Sb$_2$OS$_2$, ultrathin sheet
functional: r²SCAN
heat of formation: -0.66 eV per atom

Cu2O (Pn-3m)
functional: r²SCAN
remark: doubtful: it includes the strain energy of another functional's geometry
heat of formation: -0.49 eV per atom
measured: formation enthalpy -168.6 kJ/mol (cuprite, 298 K)

hexagonal Mo$_3$InTe$_3$ (molybdenum indium telluride) (P6$_3$/m)
functional: GGA-PBEsol
heat of formation: -0.23 eV per atom

monoclinic ZrPtS$_2$Se$_2$ (Pm), ultrathin sheet, 1 layer thick
functional: rev-vdW-DF2
heat of formation: -0.83 eV per atom

trigonal ZnMnTe$_2$ (zinc manganese telluride) (P312)
functional: SevenNet-l3i5 (machine-learned potential)
remark: not the ground state
heat of formation: -0.12 eV per atom

W$_2$Mo$_2$Te$_5$Se$_3$, ultrathin sheet
functional: PET-MAD-S 1.6 (machine-learned potential)
heat of formation: -0.35 eV per atom

tetragonal SnSi$_2$ (tin silicide) (I4/mmm)
functional: PET-OMat-S (machine-learned potential)
heat of formation: 0.39 eV per atom

α-SnO
functional: PBE+D3
remark: doubtful: it includes the strain energy of another functional's geometry
heat of formation: -1.30 eV per atom
measured: formation enthalpy -68.4 kcal/mol (single crystal, 298 K)

hexagonal Fe$_6$Sn$_3$Si$_2$Ge (P$\bar{6}$m2)
functional: PET-OMat-S (machine-learned potential)
heat of formation: -0.06 eV per atom

Mg2SSe (R3m)
functional: PW91
remark: doubtful: it includes the strain energy of another functional's geometry
heat of formation: -1.37 eV per atom

alpha-SnSe (Pnma), ultrathin sheet, 1 layer thick
functional: rev-vdW-DF2
heat of formation: -0.33 eV per atom

cubic intermetallic TaMn$_2$Al (Fm$\bar{3}$m)
functional: SevenNet-l3i5 (machine-learned potential)
heat of formation: -0.34 eV per atom

rhombohedral GeBi$_2$Te$_4$ (R$\bar{3}$m)
functional: GGA-PBE
remark: doubtful: it includes the strain energy of another functional's geometry
heat of formation: -0.19 eV per atom
measured: formation enthalpy -114 kJ/mol, or -0.169 eV/atom

HfTa4NbN6 (Cm)
functional: SevenNet-0 (machine-learned potential)
heat of formation: -1.17 eV per atom

Sb$_2$Se$_2$S, ultrathin sheet
functional: r²SCAN
remark: doubtful: it includes the strain energy of another functional's geometry
heat of formation: -0.25 eV per atom

BaTe3 (P-421m)
functional: r2SCAN+rVV10
remark: doubtful: it includes the strain energy of another functional's geometry
heat of formation: -1.03 eV per atom

trigonal intermetallic CoRh$_2$Al$_3$ (P$\bar{3}$m1)
functional: GGA-PBE
heat of formation: -0.90 eV per atom

SnO2 (Pbca)
functional: PBE+D3
remark: doubtful: it includes the strain energy of another functional's geometry
heat of formation: -1.44 eV per atom
measured: SnO2 (tetragonal, P42/mnm): formation enthalpy -580.7 kJ/mol (298 K)

tetragonal SrCaTi$_2$O$_6$ (strontium calcium titanium oxide) (I$\bar{4}$2m)
functional: GGA-PBEsol
remark: doubtful: it includes the strain energy of another functional's geometry
heat of formation: -3.40 eV per atom

Sn2SSe3 (Cm), sheet, 1 layer
functional: PBE+D3(BJ)
heat of formation: -0.31 eV per atom

monoclinic Y$_2$Sc$_3$N$_5$ (yttrium scandium nitride) (C2/m)
functional: GGA-PBEsol
heat of formation: -1.96 eV per atom

SnGe2SiO8 (C2)
functional: GGA-PBE
remark: doubtful: it includes the strain energy of another functional's geometry
heat of formation: -1.76 eV per atom

LiBC (P63/mmc)
functional: LDA
remark: doubtful: it includes the strain energy of another functional's geometry
heat of formation: -0.43 eV per atom

cubic CdS (F$\bar{4}$3m)
functional: PBE+D3(BJ)
remark: doubtful: it includes the strain energy of another functional's geometry
heat of formation: -0.69 eV per atom
measured: formation enthalpy -148 kJ/mol (give or take 0.022, at 298 K, by oxide melt solution calorimetry)

orthorhombic Sc$_2$TaNbO$_8$ (scandium tantalum niobium oxide) (Immm)
functional: GGA-PBEsol
heat of formation: -3.19 eV per atom

Zn5S3Se2 (R3m)
functional: PET-OMat-S (machine-learned potential)
heat of formation: -0.76 eV per atom

trigonal Mg$_5$ZnO$_6$ (magnesium zinc oxide) (P31m)
functional: MACE-MPA-0 (machine-learned potential)
heat of formation: -2.57 eV per atom

Ti8C3N (C222)
functional: GGA-PBEsol
heat of formation: -0.87 eV per atom

TiSe2O6 (P21/c)
functional: MACE-MPA-0 (machine-learned potential)
heat of formation: -1.69 eV per atom

monoclinic Ni$_2$GeSi (P2$_1$)
functional: GGA-PBE
remark: doubtful: it includes the strain energy of another functional's geometry
heat of formation: -0.20 eV per atom

tetragonal WGe$_2$ (tungsten germanide) (I4/mmm)
functional: GGA-PBEsol
heat of formation: -0.04 eV per atom

tetragonal Pr$_2$SnGe$_2$ (praseodymium tin germanide) (P4/mbm)
functional: MACE-MPA-0 (machine-learned potential)
heat of formation: -0.76 eV per atom